DFT results

Compound, Space group, Theory, Bulk modulus [GPa], experiment
orthorhombic barium aluminum nitride Ba3Al2N4, "Pnna, #52", r2SCAN, 84, -
Zr2MoO6, P-1, r2SCAN+U, 229, -
orthorhombic bismuth tungsten oxide BiWO4, "Cmcm, #63", r2SCAN, 143, -
sillenite Bi12TiO20, -, r2SCAN, 61, -
orthorhombic silver tantalum tungsten oxide AgTaWO6, "Ima2, #46", r2SCAN+U, 116, -
tetragonal titanium indium gallium antimonide TiIn7Ga8Sb16, "I-42m, #121", r2SCAN+rVV10, 50, -
Sc3Ni3Al, Cmcm, r2SCAN, 112, -
orthorhombic zinc aluminum sulfide ZnAl4S7, "Pmn2_1, #31", r2SCAN+rVV10, 29, -
tetragonal intermetallic Zr2Ga, "I4/mcm, #140", r2SCAN, 112, -
MoCrC, P21/c, PBEsol, 301, -
tetragonal copper germanide Cu8Ge, "I4/mmm, #139", r2SCAN+rVV10, 163, -
tetragonal strontium platinum aluminum arsenide Sr2Pt7AlAs3, "I-4m2, #119", r2SCAN, 137, -
La9Co2In3, P-3m1, r2SCAN, 38, -
monoclinic intermetallic SrMg9Al3, "C2/m, #12", r2SCAN, 44, -
orthorhombic actinium indium telluride Ac4InTe3, "Cmmm, #65", r2SCAN, 46, -
orthorhombic intermetallic GdNiRh, "Imma, #74", r2SCAN, 143, -
defect chalcopyrite cadmium gallium selenide, -, r2SCAN+rVV10, 41, "bulk modulus 42 GPa (defect chalcopyrite, high-pressure X-ray diffraction)"
hexagonal intermetallic Ti2MnFe3, "P6_3/mmc, #194", r2SCAN, 122, -
tetragonal intermetallic TaPd6Zn, "P4/mmm, #123", r2SCAN, 191, -
SrGe7P10, P1, PBEsol, 47, -
tetragonal tantalum iron silicide Ta4FeSi, "P4/mcc, #124", r2SCAN, 219, -
monoclinic tantalum vanadium oxide TaVO5, "C2/c, #15", r2SCAN+U, 56, -
orthorhombic lithium indium selenide, -, r2SCAN+rVV10, 35, -
monoclinic bismuth(III) sulfate, "C2/c, #15", r2SCAN, 40, -
hexagonal RbSr(CO3)F, "P-6m2, #187", r2SCAN, 50, -
triclinic intermetallic Zr3Mn2Ni4, "P-1, #2", r2SCAN, 143, -
ZnInGaS4, I-4, r2SCAN, 44, -
HgZn4TeSe4, I-4m2, r2SCAN+rVV10, 61, -
orthorhombic monocalcium aluminate, "Pna2_1, #33", r2SCAN, 99, -
orthorhombic barium platinum hydride Ba2Pt10H, "Cmm2, #35", r2SCAN, 159, -
tetragonal lithium barium tin sulfide Li2BaSnS4, "I-42m, #121", r2SCAN, 40, -
hexagonal titanium monophosphide, "P6_3/mmc, #194", r2SCAN, 146, -